According to PBEsol+D3, Sr3Si2As4 (space group C2/c) has a hole effective mass m$_h$* harmonically averaged over directions of 0.360 m_e. According to rev-vdW-DF2, CoAgTe$_4$ (space group P2/m) (+0.75% biaxial strain parallel to (001)) has a calculated energy band gap of 0.0 eV. According to PET-OMat-S (machine-learned potential), Li4SrSe2I2 (space group P4/mmm) has an elastic tensor component C$_{44}$ of 7.77 GPa, a ν$_H$ of 0.284, a polycrystalline longitudinal sound velocity of 3.293 km/s, a shear sound speed (polycrystalline) of 1.810 km/s and a θ$_D$ from the mean sound velocity of 196.2 K. According to DFT (PBEsol), ZrTiNb4N6 (space group C2) (at 9 GPa) has a near-Fermi-level density of states (DOS, window half-width ≈ 0.4 eV) of 0.390 states/eV per atom. At the MACE-MPA-0 (machine-learned potential) level, MnIrSi (space group Pnma) shows an average volume per atom of 14 A^3/atom. According to DFT (PBEsol), orthorhombic Cu$_3$AsS$_4$ (+0.75% biaxial strain parallel to (001)) has an E(ε) − E(0) of 0.931 meV atom⁻¹ and an average in-plane normal stress (+ tensile, − compressive) of 1.249 GPa. According to DFT (PBEsol), HfNbNO$_3$ (space group P2$_1$) has a VRH shear modulus G of 111.9 GPa, a Hill-averaged Young's modulus of 289.2 GPa, a ν$_H$ of 0.292, a polycrystalline longitudinal sound velocity of 6.733 km/s and a shear sound speed (polycrystalline) of 3.651 km/s. At the DFT (PBEsol) level, SnSi$_2$O$_6$ (space group C222) (at the lattice parameters of Si$_2$GeO$_6$) (remark: doubtful) shows a hole effective mass m$_h$* harmonically averaged over directions of 2.041 m_e. According to revPBE+D3, CuCd$_4$P$_3$ (space group P$\bar{6}$m2) (external pressure of 1 GPa) has a near-Fermi-level density of states (DOS, window half-width ≈ 0.2 eV) of 0.270 states/eV per atom. According to DFT (PBE), InGaZnO$_4$ (space group R3m) (+1% biaxial strain parallel to (0001)) (remark: doubtful) has a hole effective mass m$_h$* harmonically averaged over directions of 0.971 m_e. At the GW (G0W0@PBE) level, O3-NaCoO$_2$ shows a calculated energy band gap of 1.7 eV. According to DFT (PBEsol), Ge (space group P6$_3$/mmc) has a lowest optical phonon frequency at Γ (imaginary shown as negative) of -41.10 cm⁻¹. According to r2SCAN meta-GGA, LuTaO$_4$ (space group P$\bar{4}$2$_1$m) has a mass density of 9.077 g/cm³ and an average nearest-neighbour interatomic distance of 2.005 Å. Measurements on LuTaO4 (phase not stated) find a density of 9.75 g/cm³. At the rSCAN level, SnGe (space group Pmna) (+1% biaxial strain in the (001) plane, other dimensions held) shows a near-Fermi-level density of states (DOS, window half-width ≈ 0.2 eV) of 0.070 states/eV per atom, an E(ε) − E(0) of 2.155 meV atom⁻¹ and an average in-plane normal stress (+ tensile, − compressive) of 1.160 GPa. At the PBE0@PBE level, cubic BaSnO$_3$ (at the lattice parameters of PbSnO$_3$) shows a calculated energy band gap of 3.2 eV. Experimentally, unstrained BaSnO3 (cubic perovskite, Pm-3m) has a band gap of 3.17 eV (single crystal, 5 K, optical absorption). According to WC, CoAg$_2$Cu (space group P$\bar{6}$m2) (+0.5% biaxial strain parallel to (0001)) has a total magnetic moment per atom of 0.5 μB per atom. According to DFT (PBEsol), CuO (space group P4$_2$/mmc) has an average volume per atom of 11 A^3/atom. Experiment gives CuO (C2/c) a volume of 10.13 Å³/atom (diffraction). At the HSE06@PBE level, ordered W$_{0.5}$Mo$_{0.5}$S$_{1.75}$Se$_{0.25}$ (space group P3m1) (external pressure of 0.5 GPa) shows a calculated energy band gap of 1.3 eV. At the DFT (PBE) level, TiRuO$_4$ (space group P$\bar{4}$2$_1$m) (+1% [001] uniaxial strain, lateral dimensions fixed) shows a near-Fermi-level density of states (DOS, window half-width ≈ 0.4 eV) of 0.536 states/eV per atom, an E(ε) − E(0) of 1.030 meV atom⁻¹ and a uniaxial stress σ (positive in tension) of 3.007 GPa. According to DFT (PBE), ordered PbZr$_{0.5}$Ti$_{0.5}$O$_3$ (space group R3m) has an average volume per atom of 14 A^3/atom. According to DFT (PBEsol), Ti2TaPd3Ge3 (space group Amm2) (+3% biaxial strain in the (100) plane, other dimensions held) has a near-Fermi-level density of states (DOS, window half-width ≈ 0.2 eV) of 0.569 states/eV per atom. At the DFT (PBEsol) level, In$_3$GaAl$_2$Sb$_6$ (space group Cm) (uniaxially strained by -2.4% along [100]) (remark: doubtful: the gap is so narrow that the bands may be inverted) shows an electron effective mass of 0.05 m_e. According to DFT (PBEsol), cubic perovskite PbSnO$_3$ (space group Pm$\bar{3}$m) (external pressure of 4 GPa) has a unit cell dimension a of 4.035 Å, a mass density of 9.448 g/cm³, an average nearest-neighbour interatomic distance of 2.185 Å, a smallest first-neighbour distance of tin of 2.018 Å, a d$_{max}$ from Sn to its first coordination shell of 2.018 Å and a volumetric change of -2.264 %. In the lab, PbSnO3 (phase not stated) at ambient pressure shows a density of 8.1 g/cm³. According to PBE+D3(BJ), TaMoSe4 (space group P-3m1) (+1.5% biaxial strain in the (0001) plane) has a unit cell dimension a of 3.404 Å, a c-axis length of 25.20 Å, a mass density of 7.783 g/cm³, an average nearest-neighbour interatomic distance of 2.573 Å, a smallest first-neighbour distance of selenium of 2.553 Å and a d$_{max}$ from Se to its first coordination shell of 2.593 Å.